DFT results

r²SCAN+rVV10 gives Bi12TiO20 in I23 a calculated electronic band gap of 2.8 eV. Measurements on it find a band gap of 3.1 eV (sillenite, single crystal). r²SCAN+rVV10 gives In2SeS in P3m1, no. 156 a calculated electronic band gap of 0.7 eV. HSE06 gives Gd3YO6 in R-3, no. 148 a calculated electronic band gap of 5.5 eV. r²SCANh gives Ce2PbC2 in C2/c a calculated electronic band gap of 0.0 eV. HSE06 gives Sr7Hf(BO3)6 in R-3, no. 148 a calculated electronic band gap of 6.0 eV. GW (G0W0@r²SCAN) predicts that LiBe4P3 in R-3m, no. 166 has a calculated electronic band gap of 1.8 eV. HSE06 gives HgZn2S3 in Cc, no. 9 a calculated electronic band gap of 2.1 eV. r²SCAN+rVV10 gives MgAl2Te4 in I-4 a calculated electronic band gap of 2.6 eV. r²SCAN predicts that Y8GaB32 in Imm2, no. 44 (spin polarisation off) has a calculated electronic band gap of 0.0 eV. HSE06 gives Cs8Cu16V7WSe32 in P1 a calculated electronic band gap of 1.2 eV. r²SCAN+rVV10 predicts that Ba2Ag5Sn3 in Ibam, no. 72 has a calculated electronic band gap of 0.0 eV. HSE06 predicts that Li2GeO3 in Cmc21, no. 36 has a calculated electronic band gap of 5.7 eV. When it is measured, the optical gap is 6.0 eV. HSE06 predicts that CaMg2As2 in P-3m1, no. 164 has a calculated electronic band gap of 1.9 eV. HSE06 gives AuSn8W7O32 in P1 a calculated electronic band gap of 1.2 eV. G0W0 with spin-orbit coupling gives ZnIn2SiN4 in I-42m a calculated electronic band gap of 2.2 eV. r²SCAN gives Ca5Ni17Ge8 in Amm2 a calculated electronic band gap of 0.0 eV. r²SCAN gives InGaSnO5 in Pnma a calculated electronic band gap of 2.4 eV. HSE06 predicts that GaSi31O64 in C2, no. 5 has a calculated electronic band gap of 0.5 eV. G0W0 with spin-orbit coupling predicts that Ba2Ta2O7 in Cmcm has a calculated electronic band gap of 4.8 eV. r²SCAN gives GdIrAl2 in Cmcm, no. 63 a calculated electronic band gap of 0.0 eV. DD-r²SCANH with spin-orbit coupling gives Ba2GeSe4 in P21/m a calculated electronic band gap of 2.8 eV. HSE06 gives Na2CdSnS4 in I-4, no. 82 a calculated electronic band gap of 3.1 eV. HSE06 gives BaSiP2 in C2/c, no. 15 a calculated electronic band gap of 1.4 eV. HSE06 predicts that BaZnP2O7 in P-1, no. 2 has a calculated electronic band gap of 6.5 eV.